Simulation summary

## LiCNS (P6_3mc)
PBEsol results
K_0: 16 GPa

## Hf4Sn3 (P6/mmm)
PET-OMat-S (machine-learned potential) results
K_0: 108 GPa

## In3GaAs2Bi2 (P-4m2), using the In3GaAs2Sb2 cell parameters
PBE results
K_0: 50 GPa

## cubic cadmium selenide (F-43m)
LDA results
K_0: 59 GPa
expt.: CdSe (wurtzite, P63mc): bulk modulus 53 GPa

## WMo2Si6 (C222)
r2SCAN results
K_0: 227 GPa

## HgZnS2 (P3m1)
PET-OMAD-S (machine-learned potential) results
K_0: 65 GPa

## TiSiC2 (P6_3mc)
PBEsol results
K_0: 188 GPa

## NbMoN2 (P3m1)
PET-OMat-S (machine-learned potential) results
K_0: 239 GPa

## Sc3AlN (Pm-3m), on the lattice of Sc3InN
PET-OMat-S (machine-learned potential) results
K_0: 93 GPa

## HfTaVN3 (P3m1)
PET-OMat-S (machine-learned potential) results
K_0: 258 GPa

## Sr2ZrPbO6 (Fm-3m)
MACE-MPA-0 (machine-learned potential) results
K_0: 138 GPa

## In2GaAl3N6 (Cm)
SevenNet-0 (machine-learned potential) results
K_0: 170 GPa

## InGa3As2Sb2 (Cmm2)
SevenNet-0 (machine-learned potential) results
K_0: 44 GPa

## FeCoC2O6 (R-3)
SevenNet-l3i5 (machine-learned potential) results
K_0: 112 GPa

## Fe5Mn3 (Im-3m)
MEAM (force field) results
K_0: 160 GPa

## Co2PdNi (Pmmm)
PET-OMat-S (machine-learned potential) results
K_0: 177 GPa

## Sc3InO6 (Pc)
SevenNet-0+D3(BJ) (machine-learned potential) results
K_0: 172 GPa

## orthorhombic germanium telluride
r2SCAN+rVV10 results
K_0: 25 GPa
expt.: GeTe (R3m): bulk modulus 36.7 GPa (resonant ultrasound spectroscopy at room temperature)

## AuAg2Cu2In7 (P2)
PET-OMAD-S (machine-learned potential) results
K_0: 71 GPa

## CuAu-ordered Ga2AsSb (P-4m2), using the Al2AsSb cell parameters
PBEsol results
K_0: 54 GPa

## TiCuAl (I4mm)
PET-OMat-S (machine-learned potential) results
K_0: 123 GPa

## Al3PAs2 (Imm2)
PET-OMat-S (machine-learned potential) results
K_0: 72 GPa

## cubic Laves phase CaIr2
PET-OMat-S (machine-learned potential) results
K_0: 166 GPa

## VTi3Si3Ge (Pm)
PET-OMAD-S (machine-learned potential) results
K_0: 131 GPa

## HfSiC2 (P6_3mc)
PBE results
K_0: 163 GPa

## aluminum phosphide (R-3m), using the GaP cell parameters
PET-OMat-S+D3(BJ) (machine-learned potential) results
K_0: 86 GPa
expt.: unstrained AlP (F-43m): bulk modulus 95 GPa

## rock-salt tantalum carbide (Fm-3m)
PBEsol results
K_0: 346 GPa
expt.: bulk modulus 330 GPa (298 K, isothermal)

## MgHgBi (F-43m)
SevenNet-0 (machine-learned potential) results
K_0: 45 GPa

## TaSbO5 (P2/m)
MACE-MPA-0 (machine-learned potential) results
K_0: 176 GPa

## SnPtS4 (P-3m1)
PET-OMAD-S+D3(BJ) (machine-learned potential) results
remark: doubtful: it relaxed to a cell whose proportions differ from the given one's by over 8%
K_0: 61 GPa

## CdIn2GeO6 (P-6m2)
MACE-MPA-0 (machine-learned potential) results
K_0: 81 GPa

## zinc-blende GaP (F-43m)
SevenNet-0 (machine-learned potential) results
K_0: 71 GPa
expt.: bulk modulus 88.7 GPa